## CrTi4C5 in I4/m, no. 87
DFT (r2SCAN) results
mass density: 5.11 g cm⁻³
formation energy ΔEcp relative to the most competing phases: 41 meV atom⁻¹
cohesive energy Ec: 6.77 eV per atom
N(EF): 0.27 per eV per atom

## NaSrGeRuO6 in P4/nmm, no. 129
DFT (r2SCAN) results
mass density: 5.67 g cm⁻³
formation energy ΔEcp relative to the most competing phases: 98 meV atom⁻¹
cohesive energy Ec: 4.88 eV per atom

## K2Fe2VO9P in C2/m, no. 12
r2SCAN+U results
maximum magnetic moment on an individual atom: 3.98 Bohr magnetons
Js: 0.00 T
energy of the lowest non-ferromagnetic order relative to the ferromagnetic state: -125 meV per magnetic atom

## bixbyite Ti2O3 in Ia-3, no. 206
hybrid DFT (HSE06) results
ΔEf: -3.1 eV per atom
experimental value: Ti2O3 (R-3c): formation enthalpy -1519.8 kJ/mol (298 K)

## Au2Hf2O5 in P21/c
DFT (r2SCAN) results
mass density: 11.99 g cm⁻³
formation energy ΔEcp relative to the most competing phases: 92 meV atom⁻¹
cohesive energy Ec: 6.22 eV per atom
N(EF): 0.12 per eV per atom

## InPt4Y in Cmc2_1, no. 36
DFT (r2SCAN) results
magnetic moment per atom: 0.0 Bohr magnetons per atom

## MoRh8 in P-6m2
DFT (r2SCAN) results
r2SCAN logarithmically averaged phonon energy ħω_log: 20.5 meV
r2SCAN London penetration depth λL in the clean limit: 51 nm
ξ0 (clean limit, r2SCAN): 326 nm
r2SCAN-calculated λ × mean-squared phonon energy: 215 meV²

## Mn2NiLaN3 in Immm, no. 71
DFT (r2SCAN) results
mass density: 6.95 g cm⁻³
formation energy ΔEcp relative to the most competing phases: 41 meV atom⁻¹
cohesive energy Ec: 4.98 eV per atom
N(EF): 0.22 per eV per atom

## Sn5Ge4 in P-3m1
DFT (r2SCAN) results
mean atomic volume: 30 A^3/atom

## Ga2Fe3Mn6Ti6Si in C2/m, no. 12
DFT (r2SCAN) results
B0: 102 GPa

## Be3SiB2 in P3_1, no. 144
DFT (r2SCAN) results
computed Eg: 0.5 eV

## SrCaRe2O6 in Pmc21
hybrid DFT (HSE06) results
computed direct band gap: 2.65 eV
mass density: 8.19 g cm⁻³
formation energy ΔEcp relative to the most competing phases: 29 meV atom⁻¹

## hexagonal InFeO3
r2SCAN+U results
spin-spiral energy gain over the lowest collinear state: 11.9 meV per magnetic atom
spin-spiral twist rate q: 718 ° per nm
spin-spiral wavelength λ: 5 angstrom
angle away from parallel or antiparallel alignment for the spiral's nearest rotating spins: 60 °

## Fe5B12N12Se5 in P-1, no. 2
DFT (r2SCAN) results
mean atomic volume: 13 A^3/atom

## NbLa3S5 in C2/m, no. 12
r2SCAN+rVV10 results
magnetic moment per atom: 0.0 Bohr magnetons per atom

## PdAg3YO4 in P-1, no. 2
DFT (r2SCAN) results
mean atomic volume: 15 A^3/atom

## WC-type VN
DFT (r2SCAN) results
mean atomic volume: 8 A^3/atom
experimental value: VN (Fm-3m): volume 8.82 Å³/atom (293 K, diffraction)

## NaMnS2O8 in C2/m, no. 12
r2SCAN+U results
mean atomic volume: 12 A^3/atom

## Al3Cd2Ag3O8 in P-4, no. 81
hybrid DFT (HSE06) results
computed direct band gap: 1.96 eV
computed fundamental gap including spin–orbit effects: 1.64 eV

## InCuBi2O6 in P1, no. 1
r2SCAN+rVV10 results
mass density: 8.97 g cm⁻³
formation energy ΔEcp relative to the most competing phases: 69 meV atom⁻¹
cohesive energy Ec: 4.17 eV per atom

## FeCrO3 in R-3
r2SCAN+U results
mass density: 5.21 g cm⁻³
formation energy ΔEcp relative to the most competing phases: 5 meV atom⁻¹
experimental value: FeCrO3 (R-3c): density 5 g/cm³

## MgIn2As2 in R-3m
r2SCAN+rVV10 results
shear modulus G: 29 GPa
Young's modulus: 75 GPa

## FeAs2F13 in Pnma, no. 62
r2SCAN+U+rVV10 results
maximum magnetic moment on an individual atom: 4.08 Bohr magnetons
Js: 0.00 T
energy of the lowest non-ferromagnetic order relative to the ferromagnetic state: -40 meV per magnetic atom

## CuTlF3 in I4/mcm, no. 140
hybrid DFT (HSE06) results
computed direct band gap: 3.75 eV

## CoFe3B3 in I4_1/amd, no. 141
DFT (r2SCAN) results
mass density: 7.13 g cm⁻³
formation energy ΔEcp relative to the most competing phases: 30 meV atom⁻¹
cohesive energy Ec: 5.56 eV per atom
N(EF): 0.36 per eV per atom

## GaNb3N6 in Ia-3
DFT (r2SCAN) results
mass density: 6.30 g cm⁻³
formation energy ΔEcp relative to the most competing phases: 132 meV atom⁻¹
cohesive energy Ec: 5.94 eV per atom

## PrH3 in Fm-3m, (331) surface
DFT (r2SCAN) results
surface formation energy: 0.7 J m-2

## FeCuYBaO5(001) surface in P4/nmm, no. 129
r2SCAN+U results
surface formation energy: 1.1 J m-2

## RuGaO4 in Cmmm, no. 65
DFT (r2SCAN) results
maximum magnetic moment on an individual atom: 1.51 Bohr magnetons
Js: 0.00 T
spin polarization ratio at the Fermi energy (absolute value): 0.00 %
energy of the lowest non-ferromagnetic order relative to the ferromagnetic state: -31 meV per magnetic atom

## ZnBaSbTe4 in Pnnm, no. 58
DFT (r2SCAN) results
computed Eg: 0.9 eV

## W5O12 in P2_13, no. 198
r2SCAN+U results
mass density: 5.60 g cm⁻³

## Sn5Si in Pm, no. 6
DFT (r2SCAN) results
ΔEf: 0.1 eV per atom